First-principles data

[Stillinger-Weber (force field)] ZnCdTe2 [Fdd2]: atomic volume = 31.1 Å³/atom
[PBE] Ca3CdC4O12 [P-1]: atomic volume = 12.8 Å³/atom
[r2SCAN] InGaAlP3 [C2221]: atomic volume = 22.1 Å³/atom
[PBEsol] SbAs [R3m]: atomic volume = 25.0 Å³/atom; vs experiment: SbAs (R-3m): volume = 25.35 Å³/atom (diffraction)
[PET-OMat-S (machine-learned potential)] Si3Ge [P-4m2]: atomic volume = 21.1 Å³/atom
[PET-OMAD-S (machine-learned potential)] TiSn3S4Te3Se [Cm]: atomic volume = 25.9 Å³/atom
[PBEsol] Al3PAsSb [Cm]: atomic volume = 23.9 Å³/atom
[SevenNet-l3i5 (machine-learned potential)] Ti2Ni2GeSi [Pmn21]: atomic volume = 13.6 Å³/atom